First-principles data

Al4P2AsSb [Pmm2] / PBE / theoretical largest energy gap near the Fermi level: 0.534 eV / theoretical energy separation between the highest filled and lowest empty states: 0.534 eV
InAlAsP [P3m1] / revTPSS / theoretical largest energy gap near the Fermi level: 1.370 eV / theoretical energy separation between the highest filled and lowest empty states: 1.370 eV
Al3As3GaP [R3m], Si(Ga), substitution level 1/4 / LDA / theoretical largest energy gap near the Fermi level: 0.619 eV / theoretical energy separation between the highest filled and lowest empty states: 0.000 eV
Al2GaP3 [P3m1] / PBE+D3(BJ) / theoretical largest energy gap near the Fermi level: 1.559 eV / theoretical energy separation between the highest filled and lowest empty states: 1.559 eV
AlAsGaSb [R3m], Te(As), substitution level 1/7 / PBE / theoretical largest energy gap near the Fermi level: 0.407 eV / theoretical energy separation between the highest filled and lowest empty states: 0.000 eV
InN / TPSS / theoretical largest energy gap near the Fermi level: 0.208 eV / theoretical energy separation between the highest filled and lowest empty states: 0.000 eV; vs measured: band gap = 0.7 eV (wurtzite, 298 K, approximate)
FeLa2LiO6 [R-3], Co(Fe), substitution level 1/4 / PBEsol (remark: doubtful: two programs disagree under PBEsol) / theoretical largest energy gap near the Fermi level: 0.451 eV / theoretical energy separation between the highest filled and lowest empty states: 0.000 eV
BCu2GaSe4 [I-4], neutral Se(i), supercell size: 32 atoms / PBE / theoretical largest energy gap near the Fermi level: 0.681 eV / theoretical energy separation between the highest filled and lowest empty states: 0.681 eV
trigonal Se [P3221], neutral N interstitial, 27-atom cell / r²SCAN+D3(BJ)-ATM (remark: doubtful: it relaxed to a cell whose proportions differ from the given one's by over 8%) / theoretical largest energy gap near the Fermi level: 0.665 eV / theoretical energy separation between the highest filled and lowest empty states: 0.000 eV; vs measured: undoped Se (grey (trigonal), P3121): band gap = 1.8 eV
Ga3AlO6 [Cm], Zn substituting for Ga (site 2 of 3), 11.1% Zn / PBE / theoretical largest energy gap near the Fermi level: 2.669 eV / theoretical energy separation between the highest filled and lowest empty states: 0.000 eV; vs measured: Al0.5Ga1.5O3 (alloy, monoclinic beta, C2/m): band gap = 5.15 eV (film, XPS energy loss onset)
CrGeTe3, neutral Te(Cr) in a sheet, supercell size: 30 atoms / r2SCAN / theoretical largest energy gap near the Fermi level: 0.813 eV / theoretical energy separation between the highest filled and lowest empty states: 0.000 eV
rocksalt MgTe, neutral V(Mg), supercell size: 54 atoms / PBE / theoretical largest energy gap near the Fermi level: 0.582 eV / theoretical energy separation between the highest filled and lowest empty states: 0.000 eV; vs measured: undoped MgTe (F-43m): band gap = 3.6 eV
C6Si5Sn [P31m], neutral C(Si) (site 2 of 2), supercell size: 36 atoms / PBE / theoretical largest energy gap near the Fermi level: 2.275 eV / theoretical energy separation between the highest filled and lowest empty states: 2.275 eV
InGaN2 [P3m1], neutral N vacancy (next to 3 Ga and 1 In), 36-atom cell / LDA / theoretical largest energy gap near the Fermi level: 1.155 eV / theoretical energy separation between the highest filled and lowest empty states: 0.000 eV; vs measured: In0.5Ga0.5N (alloy, wurtzite, P63mc): band gap = 1.75 eV (film, 295 K, optical absorption)
AlInLi2S4 [I-4], Ga(In), substitution level 1/4 / r2SCAN / theoretical largest energy gap near the Fermi level: 3.460 eV / theoretical energy separation between the highest filled and lowest empty states: 3.460 eV
AlIn3O6 [R3], neutral V(In) (site 3 of 3), supercell size: 40 atoms / r2SCAN / theoretical largest energy gap near the Fermi level: 1.926 eV / theoretical energy separation between the highest filled and lowest empty states: 0.000 eV
MnSe [R-3m] / TPSS / theoretical largest energy gap near the Fermi level: 0.784 eV / theoretical energy separation between the highest filled and lowest empty states: 0.784 eV; vs measured: MnSe (NaCl type, Fm-3m): band gap = 2.5 eV
Al2AsGaSb2 [Cm], neutral Ga(Sb), supercell size: 30 atoms / mBJ / theoretical largest energy gap near the Fermi level: 0.701 eV / theoretical energy separation between the highest filled and lowest empty states: 0.000 eV
BaO3Ti [Cmm2], neutral V(O) (5-fold site), biaxial ε_∥ = +2.4% on (110), 40 atoms/cell / HSE06 (remark: doubtful: the moment doesn't fit the electron count, so bands are partly filled on this k-mesh) / theoretical largest energy gap near the Fermi level: 2.547 eV / theoretical energy separation between the highest filled and lowest empty states: 0.000 eV / net magnetic moment of the simulation cell (spin only): 0.500 μ_B / largest local spin magnetic moment μ_spin: 0.121 μ_B; vs measured: BaO3Ti (P4mm): band gap = 3.3 eV (n-type)
MgGeN2 [R-3m] / revTPSS / theoretical largest energy gap near the Fermi level: 2.622 eV / theoretical energy separation between the highest filled and lowest empty states: 2.622 eV; vs measured: MgGeN2 (Pna21): band gap = 4.28 eV (film, optical transmittance)
Ba2H3NO6 [P-62m], Sr(Ba), substitution level 1/4 / HSE06 / theoretical largest energy gap near the Fermi level: 4.332 eV / theoretical energy separation between the highest filled and lowest empty states: 4.332 eV
SrGa2Se4 [Cccm] / r2SCAN / theoretical largest energy gap near the Fermi level: 2.232 eV / theoretical energy separation between the highest filled and lowest empty states: 2.232 eV
GeO8Si3 [C2], neutral F(i), supercell size: 24 atoms / HSE06@PBE / theoretical largest energy gap near the Fermi level: 4.032 eV / theoretical energy separation between the highest filled and lowest empty states: 2.676 eV / net magnetic moment of the simulation cell (spin only): 1 μ_B / largest local spin magnetic moment μ_spin: 0.386 μ_B
MgN2Ti [Pnma], C(N) (next to 2 Mg and 3 Ti), substitution level 1/16 / r2SCAN / theoretical largest energy gap near the Fermi level: 0.721 eV / theoretical energy separation between the highest filled and lowest empty states: 0.000 eV